DFT results

crystal & space group & case & theory & remark & result & experiment \\
\hline
monoclinic Cu$_2$ZnSiTeSe$_3$ & Cm & - & r²SCANh & without LO-TO splitting & highest zone-center phonon 403 cm⁻¹ & - \\
tetragonal Ta$_5$Si$_3$ & - & - & DFT-r2SCAN & - & volume 16 Å³ per atom & volume 15.44 Å³/atom (diffraction) \\
inverse spinel Zn$_2$SnO$_4$ & Imma & - & DFT-HSE06 & - & theoretical band gap 2.8 eV & - \\
trigonal Rb$_2$Cd$_2$Si$_2$O$_7$ & P-31m & - & a photodiode's simulation (drift-diffusion, with HSE06's gap and AMSET on r²SCAN's bands) & - & photodiode bandwidth 4.04 GHz; bandwidth-efficiency product 4.04 GHz; saturation current density 270.9 A/cm²; quantum efficiency at 193 nm 100 % & - \\
SrLu2S4 & Pnma & (001) surface & DFT-r2SCAN & - & surface energy 0.7 J/m² & - \\
Bi2TeSe2 & Pnma & gap: HSE06, wavelength: 589, thickness: 500 & r²SCAN with independent particles and HSE06's gap & - & spread of the onset of absorption between polarisations 0.19 eV; absorption coefficient at 589 nm 32.96 per μm; limiting solar efficiency of a film 500 nm thick 27.8 %; electronic permittivity by independent particles 16.24 & - \\
tetragonal Fe$_{13}$Co$_3$(102) surface & P4/mmm & - & DFT-r2SCAN & - & surface energy 2.7 J/m² & - \\
AgCuF4 & P21/c & - & r²SCAN+U & without scattering by spins & lattice thermal conductivity along a at 300 K by the Boltzmann equation in r2SCAN+U 2.81 W/(m K); lattice thermal conductivity along b at 300 K by the Boltzmann equation in r2SCAN+U 2.22 W/(m K); lattice thermal conductivity along c at 300 K by the Boltzmann equation in r2SCAN+U 1.86 W/(m K); lattice thermal conductivity in its best direction at 300 K by the Boltzmann equation in r2SCAN+U 3.29 W/(m K); mean lattice thermal conductivity with one isotope of each element at 300 K by the Boltzmann equation in r2SCAN+U 2.42 W/(m K) & - \\
orthorhombic Hf$_2$ZrAlN & Cmcm & - & DFT-r2SCAN & - & density 9.62 g/cm³; energy above competing phases 1 meV/atom; cohesive energy 6.42 eV/atom; states at Fermi level 0.47 per eV per atom & - \\
CoRu3 & Pmmn & - & DFT-r2SCAN & - & formation energy 0.1 eV per atom & - \\
monoclinic SrAl$_4$O$_7$(001) surface & C2/c & - & DFT-r2SCAN & - & surface energy 1.5 J/m² & - \\
rhombohedral Bi$_2$Te$_3$ & - & - & r²SCAN+D4 & - & density 7.51 g/cm³; energy above competing phases -64 meV/atom & density 7.7 g/cm³ (rhombohedral, 293 K) \\
monoclinic TiV$_2$O$_6$ & Cm & temperature: 300 & Boltzmann equation in the hybrid HSE06 & - & mean width of the phonons, as a share of their frequency, at 300 K by the Boltzmann equation in HSE06 2.80 %; share of the lattice thermal conductivity that is tunnelling between modes at 300 K by the Boltzmann equation in HSE06 6.00 % & - \\
tetragonal BaCaZn & P4/nmm & - & r²SCAN+rVV10 & - & bulk modulus 20 GPa & - \\
FeOF & P42/m & - & r²SCAN+U & - & share of the positive part of the expansion at 300 K that modes with a negative Grüneisen parameter cancel, by r2SCAN+U 3 %; mean linear thermal expansion at 300 K in the full quasi-harmonic approximation by r2SCAN+U 8.3 10⁻⁶/K; highest thermal expansion in any direction at 300 K by r2SCAN+U 8.8 10⁻⁶/K; lowest thermal expansion in any direction at 300 K by r2SCAN+U 7.6 10⁻⁶/K; thermal expansion along the least expanding axis at 300 K by r2SCAN+U 7.6 10⁻⁶/K & - \\
hexagonal SrScSi$_4$N$_7$ & P6$_3$mc & gap: HSE06, wavelength: 589, thickness: 500 & r²SCAN with independent particles and HSE06's gap, at 589 nm & - & refractive index at 589 nm, if that lies below the direct gap 2.19; birefringence at 589 nm, if that lies below the direct gap 0.010 & - \\
tetragonal ordered Mg$_{0.5}$Hg$_{0.5}$S & P-4m2 & - & an optimally tuned hybrid with spin-orbit coupling & - & theoretical band gap 2.6 eV & - \\
zircon-type TiSiO$_4$ & - & - & DFT-r2SCAN & - & volume 10 Å³ per atom & - \\
ε-Ag2V4O11 & C2/m & - & DFT-r2SCAN & - & formation energy -2.1 eV per atom & - \\
orthorhombic Hf$_3$InN(023) surface & Cmcm & - & DFT-r2SCAN & - & surface energy 1.9 J/m² & - \\
monoclinic BaCu$_2$Sn$_2$(71-1) surface & C2/m & - & r²SCAN+rVV10 & - & work function 3.4 eV & - \\
ThGeS & I4/mmm & - & r²SCAN with the coupling to phonons & - & Sommerfeld coefficient γ in r2SCAN 3.25 mJ/(mol K²) & - \\
orthorhombic Mn$_3$Pd$_5$(221) surface & Cmmm & - & DFT-r2SCAN & - & work function 4.6 eV & - \\
tetragonal Cu$_2$InGaTe$_4$ & I-4 & - & DFT-HSE06 & - & lattice thermal conductivity along a at 300 K by the Boltzmann equation in HSE06 7.07 W/(m K); lattice thermal conductivity along b at 300 K by the Boltzmann equation in HSE06 7.07 W/(m K); lattice thermal conductivity along c at 300 K by the Boltzmann equation in HSE06 7.07 W/(m K); free path beyond which half of the heat is carried at 300 K by the Boltzmann equation in HSE06 133.2 nm; mean lattice thermal conductivity with one isotope of each element at 300 K by the Boltzmann equation in HSE06 7.16 W/(m K); share of the heat-carrying phonons' scattering that is by four-phonon collisions at 300 K by the Boltzmann equation in HSE06 14.8 % & - \\
Ba2GaGeN & P21/m & - & DFT-HSE06 & - & theoretical band gap 0.4 eV & - \\
KSnAs & P63mc & (0001) surface & DFT-r2SCAN & - & surface energy 0.4 J/m² & - \\
DyCo3Si2 & Imma & - & DFT-r2SCAN & - & shear modulus 119 GPa; Young's modulus 294 GPa & - \\
monoclinic SrPbO$_2$ & P2$_1$/c & - & DFT-HSE06 & - & theoretical least direct gap 2.27 eV & - \\
zuktamrurite (FeP$_2$) & - & - & r²SCAN+rVV10 & - & density 5.22 g/cm³; energy above competing phases -43 meV/atom; cohesive energy 4.47 eV/atom & density 5.11 g/cm³ (loellingite, 298 K) \\
cubic ThNiSn & F-43m & - & DFT-r2SCAN & - & lattice thermal conductivity along a at 300 K by the Boltzmann equation in r2SCAN 6.58 W/(m K); lattice thermal conductivity along b at 300 K by the Boltzmann equation in r2SCAN 6.58 W/(m K); lattice thermal conductivity along c at 300 K by the Boltzmann equation in r2SCAN 6.58 W/(m K); free path beyond which half of the heat is carried at 300 K by the Boltzmann equation in r2SCAN 29.0 nm; mean lattice thermal conductivity with one isotope of each element at 300 K by the Boltzmann equation in r2SCAN 6.68 W/(m K); share of the heat-carrying phonons' scattering that is by four-phonon collisions at 300 K by the Boltzmann equation in r2SCAN 7.4 % & - \\
triclinic TiSn$_4$O$_{10}$ & P-1 & - & DFT-r2SCAN & - & lattice thermal conductivity in its best direction at 300 K by the Boltzmann equation in r2SCAN 21.97 W/(m K) & - \\
tetragonal ordered FeGe$_{0.5}$Si$_{0.5}$(102) surface & P4/mmm & treated as non-magnetic & DFT-r2SCAN & - & work function 4.8 eV & - \\